First-principles data

Compound, Space group, System, Method, Remark, Result, observed
Al₄Se₃S, P3m1, uniaxial [112̄0] strain of -0.5%, PBE+D3(BJ), -, mean transverse normal strain 0.111 %, -
calcium hydride CaH₂, Fm3̄m, 4.5 GPa, PBEsol, -, a-axis length 5.221 angstrom; density ρ 1.964 g/cc; mean distance to the closest neighbouring atom 2.261 angstrom; smallest first-neighbour distance of hydrogen 2.261 angstrom; d_max from H to its first coordination shell 2.261 angstrom; (V − V0)/V0 -7.954 %, "CaH2 (distorted PbCl2 type, Pnma) at ambient pressure: density 1.9 g/cm³"
lithium magnesium bismuth oxide LiMg₁₄BiO₁₆, P4/mmm, (001) plane strained biaxially by +1%, PET-OMat-S (machine-learned potential), -, strain energy 1.684 meV per atom; average in-plane stress (σxx + σyy)/2 (tensile > 0) 2.560 GPa, -
MnSnCl6, R3, -, BLYP, -, largest on-site spin moment 4.311 μB, -
lead titanium oxide PbTiO₃, Pm3̄m, -, PBE, -, cell volume per atom 12.5 Å3/atom, "PbTiO3 (P4mm): volume 12.62 Å³/atom (298 K, diffraction)"
tantalum aluminum fluoride TaAlF₅, Immm, -, r2SCAN, -, density of states within about 0.2 eV of the Fermi energy 0.940 states/eV per atom, -
Sb₂GaPAs₂, Imm2, -, PBEsol, -, density of states within about 0.2 eV of the Fermi energy 0.268 states/eV per atom, -
Mn-Fe compound MnFe₃, P4/mmm, (110) plane strained biaxially by +1%, PBE, -, total magnetic moment per atom 1.87 Bohr magnetons per atom, -
SrSiCO, P3m1, -, SevenNet-l3i5 (machine-learned potential), -, cell volume per atom 18.1 Å3/atom, -
Ga₂AlAs₂Sb, Imm2, uniaxial [100] strain of +1.5%, PBEsol, -, cell volume per atom 25.1 Å3/atom, -
In₃Ga₂P₂As₃, R3m, (0001) plane strained biaxially by +1%, r2SCAN, -, strain along the (0001) plane normal -0.513 %, -
Pb2HfZrO6, Pmm2, -, PBE, -, formation energy from the elements -2.54 eV per atom, -
strontium calcium fluoride SrCa₂F₆, P3̄m1, -, SevenNet-l3i5 (machine-learned potential), without LO-TO splitting, highest Γ-point phonon frequency 354 cm^-1, -
cerium telluride CeTe₃, -, two-dimensional crystal, PBE, -, largest on-site spin moment 0.633 μB, -
SiSe₂, Pa3̄, -, PBE, -, density of states within about 0.4 eV of the Fermi energy 0.406 states/eV per atom, -
GeSe, -, "sheet, +2% biaxial strain in its plane", PET-OMat-S (machine-learned potential), doubtful: it relaxed to a cell whose proportions differ from the given one's by over 8%, strain energy 4.865 meV per atom; mean in-plane 2D stress (positive = tensile) 0.855 N/m, -